Calculated properties

- C4Te6 [P21/c]: CAM-B3LYP calculated VBM–CBM gap 3.49 eV
- niobium disulfide (NbS2) [P-6m2]: HSE03 calculated VBM–CBM gap 0.00 eV [expt.: NbS2 (P63/mmc): band gap = 0 eV (a metal, no gap)]
- WTe3 [Cmcm], +1.8% shear strain between [001] and [100]: r²SCAN+rVV10 calculated VBM–CBM gap 0.00 eV
- B4BiAsSb2 [Amm2], +1.6% biaxial strain in the (001) plane, other dimensions held: LDA calculated VBM–CBM gap 0.39 eV
- Zn2AgMgSe4 [Fmm2]: r²SCAN calculated VBM–CBM gap 0.00 eV
- In5IrYb [P4/mmm]: r²SCAN-L (remark: 4f levels left out) calculated VBM–CBM gap 0.00 eV
- Bi6S4Se2Te3 [Cm]: r²SCAN+D3(BJ) calculated VBM–CBM gap 0.61 eV
- C2H2Cl4 [P21/c], at 0.5 GPa: GW (G₀W₀@r²SCAN) calculated VBM–CBM gap 8.40 eV